Calculations on Au2 Ba1 Ca1 (P4/mmm) with MS-B86bl (remark: doubtful) yield a ⟨vF⟩ of 4.948 10⁵ m/s. With HSE06 hybrid DFT, we obtain for Be4 Ti1 Zr1 (Immm) (ε_biax = -1% in the (001) plane) a minimum optical phonon frequency ω_min at the Γ point (imaginary modes negative) of 106.2 1/cm. In the lab, unstrained AgAlO2 (Pna21) shows a band gap of 2.95 eV (powder). Calculations on 2H-AgAlO2 (+2% biaxial strain in (0001), no Poisson relaxation) with HSE06 hybrid DFT yield a calculated bandgap of 2.84 eV. Calculations on Ca2ZnSnN (P4/mmm) with DFT (PBEsol) yield a mean density of states in a window of roughly ±0.2 eV centred on EF of 0.347 states/eV per atom, a VRH shear modulus G of 38.67 GPa, an aggregate Young's modulus Y (VRH) of 96.23 GPa, an elastic stiffness constant C11 of 105.7 GPa, an elastic stiffness constant C12 of 8.16 GPa and an elastic stiffness constant C13 of 63.51 GPa. Calculations on B1 Br1 O3 Pb2 (P321) with optB88-vdW yield a ΔEf of -1.94 eV atom⁻¹. With HSE06 hybrid DFT, we obtain for Ge3 Mo1 Si1 W1 (Cm) a ΔEf of -0.15 eV atom⁻¹. With HSE06 hybrid DFT, we obtain for Ba2 Bi1 O6 Sc1 (R-3) (+2% biaxial strain in (0001), no Poisson relaxation) a calculated bandgap of 3.29 eV. With BEEF-vdW, we obtain for Lu1 Mg1 Zn1 (P-62m) (with the lattice vectors of MgLaZn) a mean density of states in a window of roughly ±0.2 eV centred on EF of 0.818 states/eV per atom. With DFT (PBEsol), we obtain for Br2 Cl2 Cs2 Pb1 (I4/mmm) a ΔEf of -1.64 eV atom⁻¹. With PET-OMat-S (machine-learned potential), we obtain for La1 Na1 O4 Zr1 (P4/nmm) a V/N of 15.3 Å³/atom. With PET-OMat-S (machine-learned potential), we obtain for Ir3 Nb1 (P6_3/mmc) a ΔEf of -0.61 eV atom⁻¹. Calculations on Al2 C1 O1 (P-4m2) with HSE06 hybrid DFT yield a calculated bandgap of 1.94 eV. With PBEsol+SOC, we obtain for SrLuO4 (Cm) (remark: doubtful: a missing or small moment may come from starting with too little spin, or none) a mean density of states in a window of roughly ±0.2 eV centred on EF of 0.995 states/eV per atom. Calculations on Ta2 V2 W3 (R-3m) with r2SCAN meta-GGA yield a ρ(300 K) of 12.3 μΩ·cm. Calculations on Al2 Cu1 Mo1 (Pmmm) (with the lattice vectors of MoPt2Cu) with DFT-LDA yield a mean density of states in a window of roughly ±0.2 eV centred on EF of 0.642 states/eV per atom and a ⟨vF⟩ of 4.368 10⁵ m/s. With rev-vdW-DF2, we obtain for Ga3 Hf1 Ir3 Mg3 Ti2 (Imm2) (remark: doubtful) a me* of 2.14 mₑ. Calculations on Cd2 Mg2 Se1 Te3 (Fmm2) with DFT (PBEsol) yield a harmonic mean of the directional hole effective masses of 0.305 mₑ, a VRH shear modulus G of 13.20 GPa, an aggregate Young's modulus Y (VRH) of 35.75 GPa, a Poisson's ratio (Voigt–Reuss–Hill average) of 0.354 and an aggregate compressional wave velocity VP of 3.500 km s⁻¹. Calculations on Al1 Sn1 Zr6 (P-6m2) with DFT (PBEsol) yield a ρ(300 K) of 73.1 μΩ·cm. Experimentally, Al1 C1 V2 (P63/mmc) has a formation enthalpy of -188 kJ/mol (give or take 0.037, at 298 K, from a reaction's equilibrium temperature). Calculations on Al1 C1 V2 (R-3m) with r2SCAN meta-GGA yield a ΔEf of -0.52 eV atom⁻¹. When WO3 (P21/c) at ambient pressure is measured, the smallest direct gap is 3.5 eV (direct optical gap, photoelectrochemical). Calculations on beta-WO3 (Pbcn) (under 12 GPa pressure) with M08-SO yield a calculated direct gap Eg,dir of 6.067 eV. With r2SCAN meta-GGA, we obtain for CsKCd2OSe2 (Cm) a ΔEf of -1.18 eV atom⁻¹. Calculations on C1 N2 Nb1 Ta2 (Imm2) with DFT (PBEsol) yield a ρ(300 K) of 24.4 μΩ·cm. With PET-OMat-S (machine-learned potential), we obtain for Ni5 Ti1 (Cmmm) a ΔEf of -0.30 eV atom⁻¹. Calculations on Ge1 Mg4 Sn1 (R-3m) with DFT-LDA yield a K0 of 51 GPa. Calculations on Hf1 Mg1 N2 (R-3m) with GAM yield a V/N of 11.4 Å³/atom. With HISS+SOC, we obtain for Ag1 Hg2 In1 S4 (Cm) a harmonic mean of the directional hole effective masses of 0.401 mₑ. With optB88-vdW, we obtain for TaSiAs (P4/nmm) a calculated bandgap of 0.00 eV. With DFT (PBEsol), we obtain for Ag1 Ir1 Ru2 (Pmmm) a mean density of states in a window of roughly ±0.2 eV centred on EF of 1.121 states/eV per atom, a ⟨vF⟩ of 3.543 10⁵ m/s, a VRH shear modulus G of 136.2 GPa, an aggregate Young's modulus Y (VRH) of 345.4 GPa, a direction-averaged Drude plasma frequency of 6.120 eV and a ρ × λ (directional average) of 6.352 10⁻¹⁶ Ω m². With BEEF-vdW, we obtain for CdSn3Se4 (P4/mmm) (+4.5% shear strain between [100] and [001]) a mean density of states in a window of roughly ±0.2 eV centred on EF of 0.089 states/eV per atom, an E_strain of 2.915 meV/atom and a τ_shear of 0.748 GPa. Calculations on B2 Ba1 Rh3 (P6/mmm) (ε_biax = +1% in the (0001) plane) with SevenNet-0 (machine-learned potential) (remark: without LO-TO splitting) yield a highest Γ-point phonon frequency of 441 1/cm. With DFT (PBEsol), we obtain for Ca2TeCl2 (P-3m1) a V/N of 27.2 Å³/atom. With HSE12s, we obtain for W2IrRu (I4/mmm) an elastic stiffness constant C13 of 249.1 GPa, an elastic stiffness constant C33 of 621.9 GPa, an elastic stiffness constant C44 of 218.2 GPa, a Poisson's ratio (Voigt–Reuss–Hill average) of 0.285, an aggregate compressional wave velocity VP of 5.702 km s⁻¹ and a vt (polycrystal) of 3.129 km s⁻¹.